## scandium palladium phosphide ScPdP (space group P-62m, No. 189)
PET-OMat-S (machine-learned potential) results
G_VRH: 59.59 GPa
Hill Young's modulus EH: 155.2 GPa
C11: 202.0 GPa
C12: 88.91 GPa
C13: 98.58 GPa
C33: 200.5 GPa

## Ga3InPSb3 (space group P3m1, No. 156), -3% uniaxial strain along [1-100]
r²SCAN results
mean density of states in a window of roughly ±0.2 eV centred on EF: 0.068 states/eV per atom
strain-induced change in total energy: 6.314 meV per atom
applied uniaxial stress (σ > 0 for tension): -2.409 GPa

## YLaLiNaTe4 (space group P2/m, No. 10)
PBEsol results
remark: doubtful
low-frequency dielectric constant: 18.0

## hcp Ar (space group P63/mmc), at 8 GPa
evGW0@r²SCAN results
theoretical lowest direct bandgap: 14.05 eV
observed: Ar (fcc, Fm-3m) at ambient pressure: band gap 14.2 eV

## VIrNi (space group P63/mmc)
PBEsol results
remark: without LO-TO splitting
maximum zone-center phonon frequency (no LO-TO splitting): 295 cm-1

## Al4P2AsSb (space group R3m), +3% biaxial strain in the (0001) plane, other dimensions held
r²SCAN results
strain-induced change in total energy: 22.43 meV per atom
average in-plane normal stress (+ tensile, − compressive): 4.862 GPa

## L21 InPd2Zr
HSE06 results
mean density of states in a window of roughly ±0.2 eV centred on EF: 0.534 states/eV per atom
Fermi velocity averaged over the Fermi surface: 5.047 10⁵ m/s

## CuAl5 intermetallic (space group P-62m, No. 189)
HISS results
theoretical energy gap: 0.00 eV

## AlN (space group Fm-3m), +0.5% biaxial strain in the (001) plane
WC results
volume: 8.4 Å3/atom
observed: unstrained AlN (P63mc): volume 10.43 Å³/atom (diffraction)

## CaGa2TiO6 (space group R3)
MACE-MPA-0 (machine-learned potential) results
remark: without LO-TO splitting
maximum zone-center phonon frequency (no LO-TO splitting): 653 cm-1

## BaBeSbH (space group P3m1)
LAK results
orientationally averaged effective hole mass (harmonic average): 0.402 m₀

## ordered AlP0.4As0.6 (space group I-4m2, No. 119), +2% biaxial strain in the (110) plane, other dimensions held
HSE06 results
theoretical lowest direct bandgap: 2.250 eV